We ran TM on a Sr_Ca center in Ga4Pd2RuCa (R-3m) (1 in every 4 substituted) and found that its density of states within about 0.4 eV of the Fermi level is 0.409 states/eV per atom. We ran PBEsol on a neutral H interstitial in Ti6RuCu5 (Cm) (36-atom cell) and found that its density of states within about 0.4 eV of the Fermi level is 0.741 states/eV per atom. We ran r²SCAN on Pt substituting for Ru (site 4 of 4) in Ta3NbRu4 (P4/mmm) (6.25% Pt) and found that its density of states within about 0.4 eV of the Fermi level is 0.743 states/eV per atom. We ran r²SCAN on W substituting for Ta (next to 6 Nb and 2 Ta) in Ta3Nb13 (Amm2) (1 in 6) and found that its density of states within about 0.4 eV of the Fermi level is 1.305 states/eV per atom. When Al2Mo5Ti (P-4m2) is calculated with PBEsol, the density of states within about 0.4 eV of the Fermi level is 0.651 states/eV per atom, the shear modulus (Hill average) is 115.3 GPa, the Young's modulus (Hill average) is 294.0 GPa, the elastic constant C11 is 424.4 GPa, the elastic constant C12 is 116.8 GPa and the elastic constant C13 is 120.3 GPa. We ran r2SCAN+rVV10 on a Hf_Sr center in GaZnPdSr (R3m) (1 in every 8 substituted) and found that its density of states within about 0.4 eV of the Fermi level is 0.424 states/eV per atom. We ran AM05 on Pt3Ni2CuAl6 (Cmmm) and found that its density of states within about 0.4 eV of the Fermi level is 0.355 states/eV per atom. We ran PBEsol on GaMoO4 (I4_1md) and found that its density of states within about 0.4 eV of the Fermi level is 0.397 states/eV per atom, its spin polarisation near the Fermi level is 41.94 %, its shear modulus (Hill average) is 87.06 GPa, its Young's modulus (Hill average) is 230.6 GPa, its elastic constant C11 is 360.3 GPa and its elastic constant C12 is 101.8 GPa. We ran rev-vdW-DF2 on Ca substituting for Y in YCuP (I41md) (1 in 10) and found that its density of states within about 0.4 eV of the Fermi level is 0.409 states/eV per atom. When an Ag_Ni center in InNi3 (P6_3/mmc) (doped with 5.56% silver) is calculated with r²SCAN, the density of states within about 0.4 eV of the Fermi level is 0.830 states/eV per atom and the largest spin moment on one atom is 0.386 μB. We ran PBEsol on a Se_O center (site 2 of 2) in 6H-barium ruthenium trioxide (P6_3/mmc) (1 in every 18 substituted) and found that its density of states within about 0.4 eV of the Fermi level is 0.702 states/eV per atom. We ran PBEsol on NiCo6Ir (P-6m2) and found that its density of states within about 0.4 eV of the Fermi level is 1.090 states/eV per atom, its spin polarisation near the Fermi level is -23.37 % and its largest spin moment on one atom is 1.623 μB. When a V_Y (q = 0) center (site 2 of 4) in ScY4Se7 (Cm) (36-site supercell) is calculated with HSE12s, the density of states within about 0.4 eV of the Fermi level is 0.001 states/eV per atom. We ran PBEsol on Al3Ag2 (C2/m) and found that its density of states within about 0.4 eV of the Fermi level is 0.333 states/eV per atom. We ran LDA+SOC on MnVSn2Se8 (P-1) (remark: not the ground state) and found that its density of states within about 0.4 eV of the Fermi level is 0.602 states/eV per atom, its largest spin moment on one atom is 2.868 μB and its largest orbital moment on one atom, in size is 0.041 μB. We ran r²SCAN on a C_i (q = 0) center in Al3Hf4 (Cmmm) (28-site supercell) and found that its density of states within about 0.4 eV of the Fermi level is 0.476 states/eV per atom. When Zn substituting for Ga in Ir2Ni5Ga (Fmmm) (1 in 4) is calculated with r²SCAN, the density of states within about 0.4 eV of the Fermi level is 1.280 states/eV per atom. We ran r2SCAN+rVV10 on chromium mononitride (I4/mmm) and found that its density of states within about 0.4 eV of the Fermi level is 0.117 states/eV per atom and its largest spin moment on one atom is 2.431 μB. In experiments on CrN (orthorhombic antiferromagnetic, Pnma), the ordered moment is 2.36 μB (for Cr, neutron diffraction). We ran PBEsol on a V_F (q = 0) center in TiNaCs2F6 (Fm-3m) (30-site supercell) and found that its density of states within about 0.4 eV of the Fermi level is 0.426 states/eV per atom, its spin polarisation near the Fermi level is 97.28 %, its net spin moment of the cell is 4 μB and its largest spin moment on one atom is 0.974 μB. When a V_Ta (q = 0) center in PdTa2C (R-3m) (28-site supercell) is calculated with GAM, the density of states within about 0.4 eV of the Fermi level is 0.520 states/eV per atom. When GaB3N2P2 (Cm) is calculated with r2SCAN+rVV10, the density of states within about 0.4 eV of the Fermi level is 0.104 states/eV per atom. We ran SOGGA on Mg4AuCu2Al (C2/m) and found that its density of states within about 0.4 eV of the Fermi level is 0.296 states/eV per atom. When a N_C center (site 2 of 5) in Si8C7Ge (Pmm2) (1 in every 14 substituted) is calculated with r2SCAN+D3(BJ)-ATM, the density of states within about 0.4 eV of the Fermi level is 0.097 states/eV per atom. When a neutral N interstitial in Zr2Ta4C5Si (Pm) (24-atom cell) is calculated with HSE06, the density of states within about 0.4 eV of the Fermi level is 0.254 states/eV per atom. We ran PBEsol on an O_i (q = 0) center in Fe2La (Fd-3m) (24-site supercell) and found that its density of states within about 0.4 eV of the Fermi level is 1.088 states/eV per atom, its spin polarisation near the Fermi level is -43.49 % and its largest spin moment on one atom is 1.905 μB. When SnLa3O (R-3m) is calculated with r²SCAN, the density of states within about 0.4 eV of the Fermi level is 0.892 states/eV per atom. We ran MVS on TaSn2S3Se3 (Cm) (remark: doubtful: the average over energy may be far from the value at the Fermi level itself, and can even change the other way) and found that its density of states within about 0.4 eV of the Fermi level is 0.229 states/eV per atom. We ran PBEsol on a Bi_Ge center in Sc3GeS2 (P-3m1) (1 in every 4 substituted) and found that its density of states within about 0.4 eV of the Fermi level is 0.471 states/eV per atom. When cubic tantalum monocarbide is calculated with MS-B86bl, the density of states within about 0.4 eV of the Fermi level is 0.304 states/eV per atom. When TiNi6Si4 (P-6m2) is calculated with PBEsol, the density of states within about 0.4 eV of the Fermi level is 0.534 states/eV per atom. We ran r2SCAN+SOC on a Ga_Zn center (7-fold site) in Zn6La2Ge3 (P-62m) (1 in every 18 substituted) and found that its density of states within about 0.4 eV of the Fermi level is 0.218 states/eV per atom. We ran r²SCAN on an Au_Nb center in A15 niobium stannide (Pm-3n) (1 in every 24 substituted) and found that its density of states within about 0.4 eV of the Fermi level is 0.875 states/eV per atom.